compound	symmetry	case	theory	thermodynamic driving force for aqueous decomposition at pH 7 and a potential of 1.23 V [eV per atom]	mole fraction of constituent elements other than O and H leached or evolved as gas at 1.23 V, pH 7 [%]	volume ratio of oxygen-containing solid products to the parent phase at pH 7 and 1.23 V
NdCo2B2	I4/mmm	pH: 7	a Pourbaix diagram (r2SCAN, with tabulated energies of ions and oxides)	5.29	60	1.0